{"formula": "TiMnCoSn", "sg": "F4̄3m", "case": "ε_biax = +3% in the (001) plane", "xc": "GGA-PBEsol", "average volume per atom [Å^3/atom]": 14}
{"formula": "inverse perovskite La₃InO", "case": "+2.25% [110] uniaxial strain", "xc": "r²SCAN", "lowest zone-centre optic mode frequency (negative when imaginary) [1/cm]": 77.63}
{"formula": "Y₃RuZn₂", "sg": "P4/mmm", "xc": "GGA-PBEsol", "formation energy [eV/atom]": -0.4}
{"formula": "HfSnPtSe₆", "sg": "R3", "case": "(0001) biaxial strain, ε∥ = +2.4%, ε⊥ = 0", "xc": "vdW-DF3-opt2", "strain energy [meV/atom]": 9.016, "⟨σ∥⟩ (tension positive) [GPa]": 2.715}
{"formula": "Cd₅SnS₄Se₂", "sg": "P3̄m1", "xc": "r²SCAN", "formation energy [eV/atom]": -0.7}
{"formula": "Heusler ZrCu₂In", "case": "at 8 GPa", "observed": "ZrCu2In (Fm-3m) at ambient pressure: volume = 16.15 Å³/atom (diffraction)", "xc": "TPSS", "average volume per atom [Å^3/atom]": 15}
{"formula": "macedonite (PbTiO₃)", "case": "-2.4% [100] uniaxial strain", "xc": "r²SCAN", "calculated smallest valence-to-conduction band gap at the same k-point [eV]": 3.235}
{"formula": "3R-NbS₂", "case": "ε_biax = -1% in the (0001) plane", "xc": "optB88-vdW", "lowest zone-centre optic mode frequency (negative when imaginary) [1/cm]": 211.0}
{"formula": "zinc-blende CdTe", "sg": "F-43m", "observed": "band gap = 1.44 eV (cubic, direct)", "xc": "HSE06@PBE", "calculated electronic band gap [eV]": 1.5}
{"formula": "Sn₃GeS₂Se₆", "sg": "P3m1", "xc": "rVV10", "bulk modulus K [GPa]": 36}
{"formula": "Pb₄SnS₅", "sg": "I4/mmm", "xc": "r²SCAN", "unit-cell parameter a [Å]": 4.203, "c-axis lattice parameter [Å]": 29.72, "theoretical density [g/cc]": 7.006, "mean nearest-neighbour (NN) spacing [Å]": 2.939}
{"formula": "NaCl-type CuO", "xc": "vdW-DF3-opt1", "average DOS within approximately ±0.4 eV of the Fermi level [states/eV per atom]": 0.716}